First-principles data

Within vdW-DF3-opt2, ZrAuIn [P63mc] is found to have a D(E) averaged from about 0.2 eV below to about 0.2 eV above EF of 0.340 states/eV per atom.

Lu2ScInN4 [P4/mmm] was studied in DFT-HSE06, where its theoretical smallest direct gap equals 1.105 eV.

Within HISS, YSi2 [P6/mmm] (+1.2% uniaxial strain along [1-100]) is found to have a D(E) averaged from about 0.2 eV below to about 0.2 eV above EF of 0.536 states/eV per atom, a mean magnitude of the group velocity on the Fermi surface of 7.242 10⁵ m/s and a uniaxial tensile stress (negative in compression) of -1.488 GPa.

FeCo2NiB2 [Fmm2] was studied in DFT-PBEsol, where its net magnetic moment μ equals 0.65 Bohr magnetons per atom.

Within HSEsol, ordered In0.8Ga0.2As [I-4] is found to have a theoretical Eg of 0.40 eV. Experimentally, In0.8Ga0.2As (alloy, zinc blende, F-43m) has a band gap of 0.55 eV (film, 77 K, photoluminescence).

TlSbCl6 [C2/m] was studied in DFT-r2SCAN (remark: doubtful), where its hole conductivity effective mass (directional harmonic mean) equals 1.842 m₀.

VAu3 [P4/nmm] was studied in DFT-r2SCAN, where its mean atomic volume equals 16.6 Å³/atom.

CsBrF6 [R-3m] (+1.5% biaxial strain in the (11-20) plane) was studied in DFT-HSE06, where its mean atomic volume equals 20.7 Å³/atom. Measurements on unstrained CsBrF6 (R-3) find a volume of 17.48 Å³/atom (diffraction).

Within DFT-r2SCAN, Zr5Hg [P4/mmm] is found to have a frequency of the lowest Γ-point optical mode (negative values denote imaginary frequencies) of 55.48 cm⁻¹.

LuOI (lutetium oxide iodide) [P4/nmm] was studied in PBEsol+D3, where its formation energy from the elements equals -3.10 eV atom⁻¹.

BaAg2VS4 [I222] was studied in MACE-MPA-0 (machine-learned potential), where its mean atomic volume equals 24.5 Å³/atom.

Within DFT (LDA), Hf3Pb [Cmcm] is found to have a D(E) averaged from about 0.2 eV below to about 0.2 eV above EF of 0.789 states/eV per atom.